First-principles data

According to HSE, BaB2HfO6 (space group R-3) (uniaxially strained by +2% along [11-20]) has a lattice parameter c of 16.98 angstrom, a ρ of 5.460 g/cm3, a mean NN distance of 1.584 angstrom, a minimum first-shell distance around B of 1.368 angstrom, a maximum first-shell bond length around boron of 1.373 angstrom and an average Poisson strain of -0.745 %.

According to r²SCAN, Cd3Hg2Se5 (space group I-4m2) (uniaxially strained by -2% along [100]) has a lattice parameter c of 31.16 angstrom, a ρ of 6.499 g/cm3, a mean NN distance of 2.656 angstrom, a minimum first-shell distance around Hg of 2.670 angstrom, a maximum first-shell bond length around mercury of 2.673 angstrom and an average Poisson strain of 0.722 %.

According to r²SCAN, Mg2CdZn3O6 (space group P3m1) (+1.6% (10-10) biaxial strain) has a lattice parameter c of 15.29 angstrom, a ρ of 6.088 g/cm3, a mean NN distance of 2.126 angstrom, a minimum first-shell distance around Zn of 2.106 angstrom, a maximum first-shell bond length around zinc of 2.196 angstrom and a relative change in the (10-10) interplanar spacing of -1.264 %.

According to r²SCAN, HfNbP2 (space group R3m) (remark: doubtful: two programs disagree under PBEsol) has a lattice parameter c of 18.62 angstrom.

According to r²SCAN, Al7P2As3Sb2 (space group R3m) (-1.5% (10-10) biaxial strain) has a lattice parameter c of 68.99 angstrom, a ρ of 3.637 g/cm3, a mean NN distance of 2.439 angstrom, a minimum first-shell distance around P of 2.351 angstrom, a maximum first-shell bond length around phosphorus of 2.454 angstrom and a relative change in the (10-10) interplanar spacing of 0.977 %.

At the r²SCAN level, ZnInAlS4 (space group I-4) (-1.5% (100) biaxial strain) shows a lattice parameter c of 10.26 angstrom, a ρ of 3.554 g/cm3, a mean NN distance of 2.296 angstrom, a minimum first-shell distance around Zn of 2.336 angstrom, a maximum first-shell bond length around zinc of 2.338 angstrom and a relative change in the (100) interplanar spacing of 1.586 %.

According to r²SCAN, chalcopyrite MgSiAs2 (+1.6% (100) biaxial strain) has a lattice parameter c of 10.87 angstrom, a ρ of 3.534 g/cm3, a mean NN distance of 2.434 angstrom, a minimum first-shell distance around As of 2.368 angstrom, a maximum first-shell bond length around arsenic of 2.630 angstrom and a relative change in the (100) interplanar spacing of -1.526 %. Experimentally, unstrained MgSiAs2 (I-42d) has a = 5.908, c = 10.6 Å.

According to r²SCAN, MgB2GeN4 (space group I-42m) (+1.2% uniaxial strain along [100]) has a lattice parameter c of 8.385 angstrom, a ρ of 4.261 g/cm3, a mean NN distance of 1.712 angstrom, a minimum first-shell distance around Ge of 1.853 angstrom, a maximum first-shell bond length around germanium of 1.853 angstrom and an average Poisson strain of -0.358 %.

According to r²SCAN, Zr2Cu3 (space group P4/nmm) (remark: doubtful: two programs disagree under PBEsol) has a lattice parameter c of 14.88 angstrom.

According to r²SCAN, scheelite-type LuVO4 (space group I41/a) (-0.5% biaxial strain in the (110) plane) has a lattice parameter c of 10.94 angstrom, a ρ of 7.131 g/cm3, a mean NN distance of 1.818 angstrom, a minimum first-shell distance around V of 1.720 angstrom, a maximum first-shell bond length around vanadium of 1.726 angstrom and a relative change in the (110) interplanar spacing of 0.478 %. In the lab, LuVO4 (zircon-type, I41/amd) shows a density of 6.266 g/cm³ (single crystal, 296 K, X-ray density, single-crystal X-ray diffraction).

At the r²SCAN level, Hf4CN3 (space group P-3m1) (remark: doubtful: two programs disagree under PBEsol) shows a lattice parameter c of 10.92 angstrom.

According to r²SCAN, B4N3As (space group P3m1) (-1.2% (0001) biaxial strain) (remark: doubtful: two programs disagree under PBEsol) has a lattice parameter c of 9.355 angstrom, a minimum first-shell distance around As of 1.884 angstrom, a maximum first-shell bond length around arsenic of 2.072 angstrom and a relative change in the (0001) interplanar spacing of 0.237 %.

According to r²SCAN, SnFe3Ge2 (space group P6/mmm) (uniaxially strained by -1.5% along [11-20]) has a lattice parameter c of 4.053 angstrom, a ρ of 7.654 g/cm3, a mean NN distance of 2.522 angstrom, a minimum first-shell distance around Fe of 2.514 angstrom, a maximum first-shell bond length around iron of 2.595 angstrom and an average Poisson strain of 0.310 %.

At the r²SCAN level, LiSb3O4F2 (space group Amm2) (remark: doubtful: two programs disagree under PBEsol) shows a lattice parameter c of 11.78 angstrom.

At the r²SCAN level, TlO3Cl (space group R3m) (remark: doubtful: two programs disagree under PBEsol) shows a lattice parameter c of 8.097 angstrom. When it is measured, a = 6.092, c = 8.093 Å (R3m).

According to r²SCAN, Ga2Al2BAs5 (space group R3m) (+0.5% (10-10) biaxial strain) has a lattice parameter c of 48.20 angstrom, a ρ of 4.533 g/cm3, a mean NN distance of 2.338 angstrom, a minimum first-shell distance around As of 2.069 angstrom, a maximum first-shell bond length around arsenic of 2.478 angstrom and a relative change in the (10-10) interplanar spacing of -0.303 %.

According to HSE, NaIF2 (space group P6_3/mmc) (remark: doubtful: two programs disagree under PBEsol) has a lattice parameter c of 12.24 angstrom.

At the HSE level, HgSc4As4Se (space group R3m) (uniaxially strained by -3% along [11-20]) shows a lattice parameter c of 52.95 angstrom, a ρ of 4.443 g/cm3, a mean NN distance of 2.607 angstrom, a minimum first-shell distance around Se of 2.572 angstrom, a maximum first-shell bond length around selenium of 2.747 angstrom and an average Poisson strain of 1.169 %.

According to HSE, CuAgCoBr4 (space group I-4) (uniaxially strained by -1.5% along [110]) has a lattice parameter c of 11.18 angstrom, a ρ of 4.455 g/cm3, a mean NN distance of 2.478 angstrom, a minimum first-shell distance around Ag of 2.718 angstrom and a maximum first-shell bond length around silver of 2.719 angstrom.

At the r²SCAN level, GaBP2 (space group P3m1) (+0.8% biaxial strain in the (10-10) plane) shows a lattice parameter c of 5.968 angstrom, a ρ of 3.705 g/cm3, a mean NN distance of 2.088 angstrom, a minimum first-shell distance around P of 1.991 angstrom, a maximum first-shell bond length around phosphorus of 2.358 angstrom and a relative change in the (10-10) interplanar spacing of -0.314 %.

At the r²SCAN level, SrHgSi (space group P63/mmc) (+0.8% uniaxial strain along [0001]) shows a lattice parameter c of 9.067 angstrom, a ρ of 6.653 g/cm3 and a mean NN distance of 2.873 angstrom.

At the r²SCAN level, Sc4Co (space group I4/m) (-0.5% (100) biaxial strain) shows a lattice parameter c of 3.207 angstrom, a ρ of 3.807 g/cm3, a mean NN distance of 2.687 angstrom, a minimum first-shell distance around Co of 2.678 angstrom, a maximum first-shell bond length around cobalt of 2.700 angstrom and a relative change in the (100) interplanar spacing of 0.691 %.

At the r²SCAN level, In2ZrF6 (space group C2/m) (uniaxially strained by -2% along [100]) (remark: doubtful: the cell may not be fully relaxed) shows a lattice parameter c of 7.192 angstrom, a ρ of 4.187 g/cm3 and an average Poisson strain of 0.551 %.

At the r²SCAN level, V2PdAgS4 (space group P-3m1) (remark: doubtful: two programs disagree under PBEsol) shows a lattice parameter c of 15.18 angstrom and a mean bond length between the Ag site and its 2 nearest neighbours of 2.409 angstrom.